DFT-r2SCAN run on Ga2B3NAs4 in R3m, #160 finished: cell volume per atom = 15.7 Å3/atom
DFT-PBEsol run on Cs2MgMnAg2S4 in C222, #21 finished: cell volume per atom = 25.7 Å3/atom
PET-OMat-S+D3(BJ) (machine-learned potential) run on K3AuGe4 in Pmmn, #59 finished: cell volume per atom = 29.2 Å3/atom [observed: volume = 30.13 Å³/atom (diffraction)]
BEEF-vdW run on LiScTiCoCu2Al3 in Pm finished: cell volume per atom = 14.9 Å3/atom
MACE-MPA-0 (machine-learned potential) run on CsRbAgBi in P2_1/m, #11 finished: cell volume per atom = 42.6 Å3/atom
DFT-HSE06 run on Hf3ZrPd4Ge4 in Pm, #6, ε_biax = +0.5% in the (001) plane finished: cell volume per atom = 17.0 Å3/atom
DFT-PBEsol run on AlGaP2Te4Se4 in P1, #1, uniaxially strained by +1% along [100] finished: cell volume per atom = 28.3 Å3/atom
DFT-PBEsol run on CrCuNi2 in F222, #22 finished: cell volume per atom = 11.1 Å3/atom
DFT-PBEsol run on Fe2Ni9Cu in P4/mmm, #123 finished: cell volume per atom = 10.6 Å3/atom
DFT-r2SCAN run on Pb3SnSSe3 in Cm, #8 finished: cell volume per atom = 28.2 Å3/atom
DFT-HSE06 run on LiCd2GaSe3S in Cc, #9 finished: cell volume per atom = 25.3 Å3/atom
PET-OMAD-S (machine-learned potential) run on TiNb2WC4 in R3m, #160 finished: cell volume per atom = 10.5 Å3/atom
DFT-PBEsol run on RbRaF6 in Pm-3, #200 finished: cell volume per atom = 17.3 Å3/atom
DFT-r2SCAN run on YbLa2O4I in P4/mmm, #123, ε_biax = +2% in the (001) plane finished: cell volume per atom = 19.9 Å3/atom
MACE-MPA-0 (machine-learned potential) run on Zr2Ti4GeAs2 in Amm2, #38, at 4.5 GPa finished: cell volume per atom = 17.1 Å3/atom
rigid-ion Morse (force field) run on CaTi2O4-type magnesium aluminium oxide finished: cell volume per atom = 8.5 Å3/atom [observed: MgAl2O4 (Fd-3m): volume = 9.45 Å³/atom (diffraction)]
rSCAN run on PbO2 in Fm-3m, at 1.5 GPa finished: cell volume per atom = 12.4 Å3/atom [observed: PbO2 (P42/mnm) at ambient pressure: volume = 13.88 Å³/atom (diffraction)]
DFT-r2SCAN run on Ta3Co7FeAl in P3m1, #156 finished: cell volume per atom = 12.8 Å3/atom
SCAN run on chalcopyrite magnesium silicon arsenide, ε_biax = -1.5% in the (100) plane finished: cell volume per atom = 22.9 Å3/atom
DFT-PBEsol run on La4Pb2O in I4/mmm, #139, uniaxially strained by -3.6% along [100] finished: cell volume per atom = 28.9 Å3/atom
LAK run on SrRhIrGe2 in I-4m2, #119 finished: cell volume per atom = 19.8 Å3/atom
DFT-r2SCAN run on CsLaCdSe3 in Cmcm, #63 finished: cell volume per atom = 34.6 Å3/atom
DFT-r2SCAN run on Mg3Al2P4 in C2/c, #15 finished: cell volume per atom = 19.8 Å3/atom
MS0 run on MgTl2CdF6 in P4/mmm, #123, at 3 GPa finished: cell volume per atom = 15.1 Å3/atom
SevenNet-0 (machine-learned potential) run on Ni4AuSn in C2/m, #12 finished: cell volume per atom = 13.7 Å3/atom
BEEF-vdW run on In5AlP6 in Pm, #6 finished: cell volume per atom = 25.6 Å3/atom
PET-OMat-S (machine-learned potential) run on Rb2CaSe2O8 in R-3m, #166, ε_biax = -2.25% in the (0001) plane finished: cell volume per atom = 16.1 Å3/atom
DFT-r2SCAN run on Na4SrCS in P-6m2, #187 finished: cell volume per atom = 23.4 Å3/atom
PET-OMat-S+D3(BJ) (machine-learned potential) run on C4H10N12O8 in C2/c, #15, at 3 GPa (remark: doubtful: it relaxed to a cell whose proportions differ from the given one's by over 8%) finished: cell volume per atom = 8.8 Å3/atom [observed: C4H10N12O8 (C2/c) at ambient pressure: volume = 10.27 Å³/atom (296 K, diffraction)]
DFT-PBEsol run on PtNi6Ge in P-6m2, #187, ferromagnetic order finished: cell volume per atom = 11.3 Å3/atom
SCAN+rVV10 run on AgNaZnSiTe4 in I-4, #82 finished: cell volume per atom = 30.7 Å3/atom
rigid-ion Morse (force field) run on lithium aluminium oxide in Aem2, #39 finished: cell volume per atom = 9.7 Å3/atom [observed: LiAlO2 (P41212): volume = 10.52 Å³/atom (diffraction)]